Calculated properties

monoclinic WO2 (#14)
functional: optB88-vdW
volume: 11.3 Å^3/atom
lab value: volume = 11.09 Å³/atom (diffraction)